Computed values

When NiRu2Y3 (space group P4/mmm, tetragonal) (biaxial ε∥ = -1%, (110) plane) is calculated with PBEsol, the V/N is 19 A^3/atom.
We ran r2SCAN+SOC on Ga5InP5Sb (space group P3m1, trigonal) (biaxial ε∥ = +2.4%, (0001) plane) and found that its V/N is 23 A^3/atom.
When Au (space group I4/mmm, tetragonal) is calculated with LDA (remark: doubtful: it relaxed to a cell whose proportions differ from the given one's by over 8%), the V/N is 17 A^3/atom. Measurements on Au (Fm-3m) find a volume of 16.88 Å³/atom (293 K, diffraction).
We ran PET-OMat-S (machine-learned potential) on NiAgV6 (space group Pm-3, cubic) and found that its V/N is 14 A^3/atom.
When RuW2MoCN (space group Imm2, orthorhombic) is calculated with r2SCAN+SOC, the V/N is 12 A^3/atom.
We ran TM on NiB (space group Pnma, orthorhombic) and found that its V/N is 8 A^3/atom. As measured, NiB (Cmcm) has a volume of 8.02 Å³/atom (diffraction).
When Hf2CuAg (space group Cmm2) is calculated with PET-MAD-S 1.6 (machine-learned potential), the V/N is 18 A^3/atom.
We ran PBEsol on Mg2BaP2 (space group P-3m1, trigonal) and found that its V/N is 25 A^3/atom.
When Pt2Nb (space group I4/mmm, tetragonal) is calculated with r2SCAN+SOC, the V/N is 16 A^3/atom. Experimentally, Pt2Nb (Immm) has a volume of 15.60 Å³/atom (diffraction).
We ran LDA on Cu2LaMgP2 (space group P-3m1, trigonal) and found that its V/N is 17 A^3/atom.
When AlNa3As2 (space group Ibam, orthorhombic) is calculated with LDA, the V/N is 23 A^3/atom.
When Ti2Si (space group P63/mmc) is calculated with OFR2, the V/N is 15 A^3/atom.
When Y3Ru2In (space group P4/mmm) is calculated with PET-OMat-S (machine-learned potential), the V/N is 22 A^3/atom.
When HgSnS2 (space group P-3m1, trigonal) is calculated with vdW-DF3-opt2, the V/N is 26 A^3/atom.
When CuZr2Hf (space group P4/mmm, tetragonal) is calculated with optB88-vdW, the V/N is 20 A^3/atom.
We ran r2SCAN on Sn3Mo2Ge (space group Fmm2, orthorhombic) and found that its V/N is 20 A^3/atom.
We ran WC on CuLaBaO4 (space group I4mm, tetragonal) and found that its V/N is 14 A^3/atom.
We ran r2SCAN on WZn2MgN4 (space group I-42m, tetragonal) and found that its V/N is 12 A^3/atom.
We ran PBEsol on AuTi3 (space group P4/mmm, tetragonal) (biaxial ε∥ = +2%, (001) plane) and found that its V/N is 17 A^3/atom. In the lab, unstrained AuTi3 (Pm-3m) shows a volume of 17.83 Å³/atom (diffraction).
When Ru3OsSe8 (space group R-3, rhombohedral) is calculated with PET-OMAD-S (machine-learned potential), the V/N is 17 A^3/atom.
When Cu2BeMgF8 (space group P-1, triclinic) is calculated with BEEF-vdW, the V/N is 11 A^3/atom.
When Mn2CaGe2 (space group Fmmm, orthorhombic) is calculated with r2SCAN, the V/N is 19 A^3/atom. In the lab, Mn2CaGe2 (I4/mmm) shows a volume of 18.92 Å³/atom (diffraction).
When Ru5TaSi4 (space group P4/mmm, tetragonal) (at p = 8 GPa) is calculated with r2SCAN+SOC, the V/N is 13 A^3/atom.
We ran HSE06 on BaAlIn2Ge (space group Imm2) and found that its V/N is 27 A^3/atom.
We ran PET-OMAD-S (machine-learned potential) on GaIn2N3 (space group P3m1, trigonal) and found that its V/N is 14 A^3/atom.
When Fe3N2 (space group I4/mmm, tetragonal) is calculated with r2SCAN (remark: not the ground state; doubtful: the cells may be in different spin or electronic states, so their differences needn't come from the stated change), the V/N is 10 A^3/atom.
We ran LDA on ramsdellite TiO2 (space group Pnma) (at 10 GPa) and found that its V/N is 10 A^3/atom. In the lab, TiO2 (Pnma) at ambient pressure shows a volume of 11.43 Å³/atom (diffraction).
When Al2PtTi (space group P4/mmm, tetragonal) is calculated with LAK, the V/N is 15 A^3/atom.
When ZnAuNiSr (space group R3m, rhombohedral) is calculated with OFR2, the V/N is 21 A^3/atom.
When Cu4Si (space group Cmmm, orthorhombic) is calculated with PBEsol, the V/N is 13 A^3/atom.
We ran LDA on Al2CuAgTe4 (space group I-42m, tetragonal) and found that its V/N is 28 A^3/atom.
We ran MACE-MPA-0 (machine-learned potential) on GaZnAu2La (space group F222, orthorhombic) and found that its V/N is 21 A^3/atom.